First-principles data

[PET-OMat-S (machine-learned potential)] YNi₃Ga₂ (Cmmm): V/N = 14.9 Å3/atom [observed: YNi3Ga2 (P6/mmm): volume = 14.99 Å³/atom (diffraction)]
[HSE06+D3(BJ)] InSbTeSSe (Pm): V/N = 28.1 Å3/atom
[DFT-PBEsol] BaAuCd₃ (I4mm): V/N = 26.0 Å3/atom
[DFT (r2SCAN)] HgAlSI (P3m1): V/N = 30.4 Å3/atom
[DFT (LDA)] Sc₂TiNbGe₂ (P4̄m2): V/N = 17.7 Å3/atom
[PET-MAD-S 1.6 (machine-learned potential)] HfThI₈ (I4̄m2): V/N = 38.8 Å3/atom
[DFT (r2SCAN)] Mg₃CdZn₂O₆ (P3m1): V/N = 12.5 Å3/atom
[DFT-PBEsol] BaPtCdSn₂ (Imm2): V/N = 26.0 Å3/atom
[PET-OMAD-S (machine-learned potential)] Rb2LuGaCl6 (R-3): V/N = 29.5 Å3/atom
[DFT (r2SCAN)] CSi3 (P3m1): V/N = 14.7 Å3/atom
[hybrid DFT (HSE06)] HfTiVN3 (P3m1), +1.6% biaxial strain in the (0001) plane: V/N = 10.0 Å3/atom
[optB88-vdW] HfMoS₄ (R3m): V/N = 20.1 Å3/atom